According to DFT-PBEsol, half-Heusler PdYSb (F-43m) has a V/N of 23.0 A^3/atom.
At the DFT-PBEsol level, CdAgCa2 (Fm-3m) shows a V/N of 25.4 A^3/atom.
According to HSEsol, Al4Pt2MoW (Pmmm) has a V/N of 14.6 A^3/atom.
According to LAK, LiPd2Sn (Fm-3m) has a V/N of 16.8 A^3/atom. In experiments on it, the volume is 15.36 Å³/atom (diffraction).
At the DFT-r2SCAN level, VTaGe2Si2 (Amm2) shows a V/N of 14.5 A^3/atom.
At the SevenNet-l3i5 (machine-learned potential) level, ZnS (P3m1) (+2.4% isotropic strain within the (0001) plane) shows a V/N of 20.9 A^3/atom. In experiments on unstrained ZnS (16-layer polytype, P63mc), the volume is 19.78 Å³/atom (diffraction).
According to PET-OMat-S (machine-learned potential), Ti8NbVCo2 (I4/mmm) (remark: doubtful: it relaxed to a cell whose proportions differ from the given one's by over 8%) has a V/N of 15.6 A^3/atom.
At the DFT-r2SCAN level, TiYSi (P4/nmm) shows a V/N of 20.6 A^3/atom.